Computed values

Nb2BaSrO6 in P4/mmm, No. 123 was studied in RPBE, where its near-Fermi-level density of states (DOS, window half-width ≈ 0.2 eV) equals 0.246 states/eV per atom.
SnSiO3 in R32, No. 155 was studied in PW91, where its calculated band-gap energy equals 0.00 eV.
Within MACE-MPA-0 (machine-learned potential), TiZnTl2S4 in C2/m, No. 12 is found to have an E_f of -0.74 eV atom⁻¹.
Si3Ge2Sn in P3m1 was studied in GGA-PBEsol, where its E_f equals 0.09 eV atom⁻¹.
β-Si3N4 (at 3 GPa) was studied in PET-OMat-S (machine-learned potential), where its volume equals 10.5 A^3/atom. Measurements on Si3N4 (P63/m) at ambient pressure find a volume of 10.40 Å³/atom (295 K, diffraction).
Within GGA-PBE, In2AsSb in P3m1, No. 156 (with the lattice vectors of In2PSb) is found to have a bulk elastic modulus of 53 GPa.
Ga3AlP4 in P-43m, No. 215 was studied in PET-OMAD-S (machine-learned potential), where its E_f equals -0.44 eV atom⁻¹.
CdI2-type HfS2 was studied in PET-OMAD-S+D3(BJ) (machine-learned potential), where its single-crystal elastic constant C44 equals 19.74 GPa and its Voigt-Reuss-Hill Poisson ratio ν_VRH equals 0.227.
GaInS2 in P4/mmm, No. 123 was studied in GGA-PBEsol, where its near-Fermi-level density of states (DOS, window half-width ≈ 0.2 eV) equals 0.362 states/eV per atom.
NaBiTeSe in P3m1 (P3m1 order with 50% unlike pairs) was studied in MACE-MPA-0 (machine-learned potential), where its E_f equals -0.47 eV atom⁻¹.
Within GGA-PBEsol, ZrTi2N3 in C2/m (+2.4% biaxial strain in the (010) plane) is found to have a near-Fermi-level density of states (DOS, window half-width ≈ 0.4 eV) of 0.406 states/eV per atom, a strain energy per atom of 19.18 meV/atom and a mean in-plane normal stress in the tension-positive convention of 12.19 GPa.
SnSi3Ge4 in I-42m, No. 121 was studied in GFN1-xTB (tight binding), where its min. optical phonon freq. at Γ (imag. as negative) equals 59.17 cm⁻¹.
Within WC+SOC, PdSi in Pmmn is found to have a near-Fermi-level density of states (DOS, window half-width ≈ 0.2 eV) of 0.247 states/eV per atom and a mean Fermi speed of 7.189 10⁵ m/s.
Within MACE-MPA-0+D3(BJ) (machine-learned potential), SnIn2CdO6 in P-3m1, No. 164 is found to have an E_f of -1.56 eV atom⁻¹.
TiTaNbRu9 in P4mm was studied in GGA-PBE, where its ρ equals 11.66 g/cc, its mean NN distance equals 2.730 Å, its a-axis length equals 3.886 Å, its c equals 11.61 Å and its average distance from the Ru site to its 12 nearest neighbors equals 2.744 Å.
Within GGA-PBE, YCs2AsSe in P-6m2, No. 187 (+2.4% uniaxial deformation along [11-20], cell otherwise fixed) is found to have a strain energy per atom of 2.701 meV/atom and a uniaxial stress (tension positive) of 0.751 GPa.